tantalum phosphide (P-6m2, No. 187) / PBEsol / lattice parameter a: 3.287 Å / c-axis lattice parameter: 3.319 Å / D_calc: 11.33 g/cm³ / mean nearest-neighbor separation: 2.521 Å / minimum interatomic distance: 2.521 Å [measured: TaP (NbAs type, I41md): density 10.9 g/cm³]
6H-zinc sulfide / PBE / lattice parameter a: 3.847 Å / c-axis lattice parameter: 18.87 Å / D_calc: 4.014 g/cm³ / mean nearest-neighbor separation: 2.356 Å / minimum interatomic distance: 2.356 Å [measured: a = 3.82, c = 18.72 Å (6H), density 4.099 g/cm³ (6H)]
SnMoS4 (P-6m2, No. 187), Bi-on-Sn substitution, 1/4 substitution / PBE+D3(BJ) / lattice parameter a: 3.382 Å / c-axis lattice parameter: 11.91 Å / average bond length at the dopant site (6 nearest neighbors): 2.656 Å / change in cell volume per atom: 1.301 %
NaScBi2Sb2 (Amm2, No. 38), Pb-on-Bi substitution (8-fold site), with 10% lead / PBE / lattice parameter a: 4.409 Å / lattice constant b: 4.491 Å / c-axis lattice parameter: 17.22 Å / average bond length at the dopant site (8 nearest neighbors): 3.386 Å / change in cell volume per atom: 0.633 %
2H-tungsten ditelluride (P63/mmc, No. 194) / r2SCAN+rVV10 / lattice parameter a: 3.539 Å / c-axis lattice parameter: 14.21 Å / D_calc: 9.458 g/cm³ / mean nearest-neighbor separation: 2.723 Å / mean interlayer d-spacing: 7.107 Å [measured: WTe2 (orthorhombic, Pmn21): density 9.49 g/cm³]
BaCu2As2 (I4/mmm, No. 139) / r2SCAN / lattice parameter a: 4.208 Å / c-axis lattice parameter: 11.74 Å / D_calc: 6.620 g/cm³ / mean nearest-neighbor separation: 2.645 Å / minimum interatomic distance: 2.453 Å [measured: a = 4.445, c = 10.073 Å (ThCr2Si2 type, single crystal, 300 K, single-crystal X-ray diffraction)]
ordered Ge0.75Si0.25 (P63mc, No. 186) / LDA / lattice parameter a: 3.931 Å / c-axis lattice parameter: 12.88 Å
InGa4AlN6 (P3m1), Fe substituting for Ga (site 2 of 4), 25% Fe / PBEsol / lattice parameter a: 3.206 Å / c-axis lattice parameter: 15.87 Å / average bond length at the dopant site (4 nearest neighbors): 1.952 Å / change in cell volume per atom: -0.732 %